compound & space group & system & method & remark & result & lab value \\
\hline
orthorhombic SrHgGeSe4 & Ama2 & under an applied pressure of 1 GPa & r2SCAN & - & longest distance from Sr to its first shell of neighbours 3.296 Å; change in volume -2.840 % & - \\
tetragonal KLaSn2O6 & I-42m & +2% isotropic strain within the (001) plane & MACE-MPA-0 (machine-learned potential) & - & energy relative to the unstrained cell 7.854 meV/atom; mean in-plane stress, positive in tension 4.466 GPa & - \\
triclinic C10H6Se2 & P-1 & - & rVV10 & - & volume 11.6 Å³/atom & volume 12.25 Å³/atom (298 K, diffraction) \\
L10 FePt & P4/mmm & - & revTPSS & - & density of states within about 0.2 eV of the Fermi level 0.618 states/eV per atom; mean Fermi velocity 5.297 10⁵ m/s; spin polarisation near the Fermi level -39.00 %; largest spin moment on one atom 2.919 μB & ordered moment 2.8 μB (for Fe, by neutron diffraction, on a bulk sample) \\
tetragonal Cs2MoBr5I & I4mm & -2.25% isotropic strain within the (001) plane & PBEsol & - & magnetic moment 0.22 μB/atom & - \\
monoclinic PtCu & C2/m & - & PET-OMat-S (machine-learned potential) & - & formation energy -0.13 eV/atom & - \\
Ce2HfN2S2 & I4/mmm & - & MACE-MPA-0 (machine-learned potential) & - & formation energy -1.83 eV/atom & - \\
monoclinic NbCdI4 & C2/m & keeping the VCdI4 lattice & r2SCAN+D3(BJ) & doubtful: a missing or small moment may come from starting with too little spin, or none & calculated band gap 0.00 eV & - \\